First-principles data

According to vdW-DF-C09, monoclinic Y4PAsSb2 [No. 10] (remark: doubtful: it includes the strain energy of another functional's geometry) has an enthalpy of formation of -1.45 eV per atom. At the DFT-PBEsol level, cubic HoAl2 [No. 227] (+2.4% uniaxial strain along [001]) (remark: not the ground state) shows a mean density of states in a window of roughly ±0.2 eV centred on EF of 1.725 states/eV per atom, a near-EF spin polarization of -61.55 %, a largest on-site spin moment of 3.575 μB, a strain energy of -120.2 meV/atom and a uniaxial stress σ (positive in tension) of 2.304 GPa. As measured, unstrained HoAl2 (Fd-3m) has an ordered moment of 8.6 μB (for Ho, polarized neutron diffraction). At the DFT-r2SCAN level, hexagonal CaCu3Si2 [No. 194] shows a ρ of 5.044 g/cm^3, a mean nearest-neighbour distance of 2.492 Å, a lattice parameter a of 4.008 Å, a unit cell dimension c of 13.58 Å and a shortest interatomic distance involving Cu of 2.338 Å. At the DFT-HSE06 level, cubic Cu7Ag [No. 225] shows an enthalpy of formation of 0.05 eV per atom. At the DFT-PBEsol level, CsKSn2As2 [P3m1] shows a softest optical mode frequency at q = 0 (negative if unstable) of 35.89 1/cm. At the DFT-r2SCAN level, orthorhombic yttrium tantalate [No. 36] (remark: doubtful) shows a directional harmonic mean hole mass ⟨1/mh*⟩⁻¹ of 2.113 m_e. According to RPA@r2SCAN, orthorhombic CaInSn4 [No. 71] has an enthalpy of formation of -0.20 eV per atom. According to DFT-r2SCAN, hexagonal Ti6Al2P [No. 189] has a mean density of states in a window of roughly ±0.2 eV centred on EF of 0.705 states/eV per atom.